CrGeON in Pmc2_1
functional: HSE06
computed direct gap Eg^dir: 1.73 eV

stibnite-type bismuth trisulfide
functional: GW (G0W0@r²SCAN)
computed direct gap Eg^dir: 2.01 eV
quasiparticle weight at the valence band maximum: 0.75
quasiparticle weight at the conduction band minimum: 0.79
computed band gap in the presence of spin-orbit coupling: 1.49 eV
computed Eg^dir (with SOC): 1.52 eV
experiment: band gap = 1.3 eV (direct); Bi2S3 (Pnma): smallest direct gap = 1.7 eV (electrodeposited film)

Pb2Tl2TeO6 in C2/m
functional: r²SCAN
computed direct gap Eg^dir: 2.07 eV
computed band gap in the presence of spin-orbit coupling: 1.91 eV

ordered Mg0.75Zn0.25O in P4/mmm
functional: HSE06
computed direct gap Eg^dir: 5.38 eV
computed band gap in the presence of spin-orbit coupling: 4.53 eV

ScAc2TmS6 in P2_1/c
functional: HSE06
remark: 4f levels left out
computed direct gap Eg^dir: 3.13 eV
computed band gap in the presence of spin-orbit coupling: 3.08 eV
computed Eg^dir (with SOC): 3.08 eV

MnGa2Se4 in I-4
functional: HSE06
computed direct gap Eg^dir: 2.69 eV
experiment: band gap = 2.67 eV (defective chalcopyrite, single crystal, 0 K, temperature-dependent optical absorption)

NpNaSeS in R3m
functional: HSE06
computed direct gap Eg^dir: 1.63 eV

BaAlSiH in P3m1
functional: HSE06
computed direct gap Eg^dir: 1.64 eV
computed band gap in the presence of spin-orbit coupling: 1.18 eV